Simulation summary

hexagonal LiY6Ca (#187)
functional: vdW-DF2
cell volume per atom: 32.9 Å³ per atom

vacancy-ordered double perovskite HfCs2I6, ε_biax = +2% in the (110) plane
functional: DFT (r2SCAN)
cell volume per atom: 47.0 Å³ per atom
experiment: unstrained HfCs2I6 (Fm-3m): volume = 43.46 Å³/atom (diffraction)

hexagonal ThSi (#194), under uniaxial strain of -3% in the [0001] direction
functional: DFT-PBEsol
cell volume per atom: 31.9 Å³ per atom
experiment: unstrained ThSi (Pnma): volume = 24.08 Å³/atom (diffraction)

layered hexagonal AlN (#194), ε_biax = +0.75% in the (10-10) plane
functional: SevenNet-l3i5 (machine-learned potential)
cell volume per atom: 9.9 Å³ per atom
experiment: unstrained AlN (P63mc): volume = 10.43 Å³/atom (diffraction)

Ga7P3Sb4 (Imm2)
functional: DFT-PBE
cell volume per atom: 25.8 Å³ per atom

rhombohedral H2NbBiO6 (#148)
functional: DFT-PBEsol
cell volume per atom: 9.5 Å³ per atom

MgZn3O4 (Amm2), +1.5% uniaxial strain along [001]
functional: CHGNet 0.3.0 (machine-learned potential)
cell volume per atom: 13.0 Å³ per atom

monoclinic In6Se7 (#11), under uniaxial strain of -1% in the [100] direction
functional: DFT-PBE
cell volume per atom: 27.1 Å³ per atom
experiment: unstrained In6Se7 (P21): volume = 25.55 Å³/atom (diffraction)

Sr2Fe2OS2F2 (I4/mmm), -1% uniaxial strain along [100]
functional: DFT-PBE
cell volume per atom: 16.4 Å³ per atom
experiment: unstrained Sr2Fe2OS2F2 (I4/mmm): volume = 16.32 Å³/atom (293 K, diffraction)

monoclinic Ti2SrBaO6 (#8), under uniaxial strain of -0.5% in the [100] direction
functional: PET-MAD-S 1.6 (machine-learned potential)
cell volume per atom: 12.4 Å³ per atom

trigonal Zn3CSe (#156)
functional: DFT-PBE
cell volume per atom: 15.6 Å³ per atom

orthorhombic ScAuH4 (#65)
functional: PBE+D3(BJ)
cell volume per atom: 9.2 Å³ per atom

rhombohedral Al3In2P2As3 (#160), at 2 GPa
functional: PBEsol+D3
cell volume per atom: 23.2 Å³ per atom

GdBiV2O8 (I-4m2)
functional: MACE-MPA-0 (machine-learned potential)
cell volume per atom: 14.6 Å³ per atom

hexagonal ScInO3 (#194), ε_biax = -0.5% in the (0001) plane
functional: MACE-MPA-0 (machine-learned potential)
cell volume per atom: 13.1 Å³ per atom

cubic NbAg3S4 (#215)
functional: DFT (r2SCAN)
cell volume per atom: 27.6 Å³ per atom

Ti2CoNi3Si6 (Amm2)
functional: DFT-PBEsol
cell volume per atom: 13.6 Å³ per atom

K2Te (Fm-3m), at 1 GPa
functional: DFT-PBEsol
cell volume per atom: 41.7 Å³ per atom
experiment: K2Te (Fm-3m) at ambient pressure: volume = 45.15 Å³/atom (diffraction)

tetragonal PbSnSr2O6 (#123), at 6 GPa
functional: DFT (r2SCAN)
cell volume per atom: 13.7 Å³ per atom

trigonal PdFe2 (#164)
functional: DFT-PBEsol
cell volume per atom: 12.7 Å³ per atom

PbSiGe2 (P3m1), +1% biaxial strain in the (0001) plane
functional: DFT-PBEsol
cell volume per atom: 26.3 Å³ per atom

rhombohedral TaBiCs4Cl12 (#166), ε_biax = +0.5% in the (0001) plane
functional: PET-MAD-S 1.6+D3(BJ) (machine-learned potential)
cell volume per atom: 31.6 Å³ per atom

monoclinic ordered Sn0.4375Ge0.1875Si0.375 (#6)
functional: PET-MAD-S 1.6 (machine-learned potential)
cell volume per atom: 26.9 Å³ per atom

trigonal SnGe2Te3 (#164), ε_biax = -2% in the (0001) plane
functional: DFT-PBE
cell volume per atom: 28.4 Å³ per atom